Crystal  Space group  measured  Functional  Result
RbMnCrF6  F-43m, #216  -  r²SCAN+U  computed least direct gap 3.51 eV
chromium selenide bromide  P3m1, #156  -  DFT-PBE  density 4.30 g/cm³; cohesive energy 3.37 eV/atom
Rb2Sc2SnSe5  P21/m  -  DFT-HSE06  computed band gap 1.66 eV
europium orthosilicate  Ccce, #68  -  the learned potential PET-OMATPES, at its own relaxed structure and not DFT's  volume, as a learned potential alone relaxes it 14.14 Å³ per atom; formation energy, as a learned potential alone relaxes it -3.107 eV per atom; energy above rivals, as a learned potential alone relaxes it 63 meV per atom
AlV2F9  P-3m1, #164  -  r²SCAN+U  density 3.07 g/cm³; energy above competing phases 23 meV/atom
SrHg2  Imma, #74  -  DFT-r2SCAN  density 9.54 g/cm³; energy above competing phases -45 meV/atom; cohesive energy 1.47 eV/atom; states at Fermi level 0.58 per eV per atom
Ba2ZnAs2  Ibam  volume = 30.14 Å³/atom (200 K, diffraction)  HSEsol  volume 29.7 Å³ per atom
Mn4AsCl5  P2/m, #10  -  r²SCAN+U+rVV10  largest atomic moment 4.26 μB; magnetisation 0.00 T; lead of parallel spins over the best other order -129.1 meV per magnetic atom
K2BeICl3  P21  -  DFT-r2SCAN  volume 31.2 Å³ per atom
K3Sb2(NO3)2F7  C2/m  -  DFT-r2SCAN  energy of formation -1.86 eV per atom
Ti4Co4Be2Si5  I4/mmm, #139  -  DFT-r2SCAN  net moment 0.00 μB per atom
ZnFe2TcO6  R3, #146  -  DFT-r2SCAN  volume 10.4 Å³ per atom